compound	symmetry	case	experiment	theory	remark	highest Γ-point phonon frequency [cm⁻¹]
LuNi4Sn	Cmmm	-	-	PET-OMat-S (machine-learned potential)	without LO-TO splitting	324
Hf6CdAg5	Cmm2	-	-	r2SCAN	without LO-TO splitting	168
cubic BAs	F-43m	-1.5% uniaxial strain along [001]	unstrained BAs (zinc blende, F-43m): highest zone-centre phonon = 698 cm⁻¹ (single crystal, 294 K, Raman spectroscopy)	HISS	without LO-TO splitting	749
tetragonal TaNb3	P4/nmm, tetragonal	-	-	SevenNet-0 (machine-learned potential)	without LO-TO splitting	144
hexagonal CaAgGe	P6_3/mmc, hexagonal	-	-	MACE-MPA-0 (machine-learned potential)	without LO-TO splitting	188
orthorhombic WPd2	Immm, orthorhombic	-	-	LDA	without LO-TO splitting	233
tetragonal Ga3Al2P5	I-4m2, tetragonal	-	-	r2SCAN	without LO-TO splitting	478
orthorhombic BrCl	Cmcm, orthorhombic	biaxially strained by +1% in the (100) plane	-	rVV10	doubtful: it relaxed to a cell whose proportions differ from the given one's by over 8%; without LO-TO splitting	257
β-PbO2	-	biaxially strained by +1% in the (110) plane	unstrained PbO2 (P42/mnm): highest zone-centre phonon = 653 cm⁻¹ (Raman)	PBEsol	without LO-TO splitting	599
tetragonal HfZrSn2Te8	I-4m2, tetragonal	-	-	PBEsol	without LO-TO splitting	212
RbInO2	R-3m	on the lattice of KInO2	-	PBEsol	without LO-TO splitting	495
tetragonal YNi2GeAs	I4mm, tetragonal	-	-	HSE06	without LO-TO splitting	263